At the r2SCAN level, NiZnC4N4 in No. 132 shows an electron band mass of 1.80 mₑ. At the r2SCAN level, SbGaCl6 in No. 148 shows a C33 of 63.40 GPa, a C44 of 28.45 GPa, a Poisson's ratio (Hill) of 0.233, a speed of sound (longitudinal, polycrystalline) of 4.042 km s⁻¹, a transverse wave speed cT in a polycrystalline solid of 2.384 km s⁻¹ and a Debye temperature from elastic wave velocities of 271.2 K. According to HSE06, MgMn2Pt9 in No. 123 (remark: doubtful) has a formation energy of -0.63 eV per atom. At the vdW-DF3-opt2 level, CsCl-type TiRu shows a D(E) averaged from about 0.2 eV below to about 0.2 eV above EF of 0.262 states/eV per atom and an average Fermi velocity of 7.200 10⁵ m/s. According to PET-MAD-S 1.6 (machine-learned potential), MgZn4S4Se in No. 44 (remark: without LO-TO splitting) has a highest-frequency Γ mode without LO–TO splitting of 396 cm^-1. According to PET-OMat-S+D3(BJ) (machine-learned potential), Cu3NbSe3Te in R3m has a compression modulus of 42 GPa. According to PBEsol, PrAg7O12 in No. 204 has a cell volume per atom of 11.9 Å3/atom. At the vdW-DF2 level, OCl2 in No. 141 (at 1 GPa) shows a cell volume per atom of 21.0 Å3/atom. According to r2SCAN, BaLaPd2P2 in No. 164 (under biaxial strain of -1.2% in the (0001) plane) has a D(E) averaged from about 0.2 eV below to about 0.2 eV above EF of 0.238 states/eV per atom, a strain energy of 4.588 meV/atom and an average in-plane stress (tensile positive) of -2.683 GPa. According to HSE06, Nb2BiN6 in No. 12 (using the Nb2BiO6 cell parameters) has a calculated electronic band gap of 0.00 eV. At the r2SCAN+D3(BJ) level, Cu2RhBr6 in R-3 (on the lattice of Cu2RhCl6) shows a D(E) averaged from about 0.2 eV below to about 0.2 eV above EF of 0.675 states/eV per atom, a spin polarization ratio near the Fermi energy of -97.13 % and a largest on-site spin moment of 0.286 Bohr magnetons. At the r2SCAN+rVV10 level, LiZnBN2 in No. 119 shows a harmonic mean of the directional hole effective masses of 0.862 mₑ. According to HSE06, HfRuGe in No. 62 (under biaxial strain of +1% in the (100) plane) has a calculated electronic band gap of 0.00 eV. According to PBEsol, MnCr2TiSe6 in No. 146 has a net magnetic moment μ of 0.10 μB/atom. In the lab, unstrained Mg2PN3 (Cmc21) shows a band gap of 5.3 eV (powder, N K-edge X-ray emission and absorption spectroscopy). According to HSE06, wurtzite-derived Mg2PN3 (+2.4% uniaxial deformation along [010]) has a calculated electronic band gap of 4.98 eV. According to PET-OMat-S (machine-learned potential), LiMgSeH in No. 166 (remark: without LO-TO splitting) has a highest-frequency Γ mode without LO–TO splitting of 1361 cm^-1. At the r2SCAN level, RbCl2 in No. 139 (under biaxial strain of +3% in the (110) plane) shows an electron band mass of 1.60 mₑ. Measurements on unstrained ZnV2O4 (I41/amd) find an ordered moment of 0.65 μB (for V, 1.8 K, neutron powder diffraction). According to HSE06, tetragonal ZnV2O4 (under biaxial strain of +1% in the (100) plane) has a largest on-site spin moment of 1.824 Bohr magnetons. According to rMS-RPBEl, CeCuCd in P-62m (remark: doubtful) has a net magnetic moment μ of 0.26 μB/atom. At the PBEsol level, MnFeAu4Pd3 in P-1 (P-1 order with 67% unlike pairs) shows a calculated electronic band gap of 0.00 eV. According to PBEsol, W3N in No. 182 (at 6 GPa) has a D(E) averaged from about 0.2 eV below to about 0.2 eV above EF of 0.521 states/eV per atom. At the HSE06 level, LaY4 in No. 65 shows a calculated electronic band gap of 0.00 eV. At the LDA level, SiBi4Te7 in P-3m1 (at 2 GPa) shows a calculated electronic band gap of 0.30 eV. According to HSE06, L12 Ni3Ge has a D(E) averaged from about 0.4 eV below to about 0.4 eV above EF of 0.441 states/eV per atom.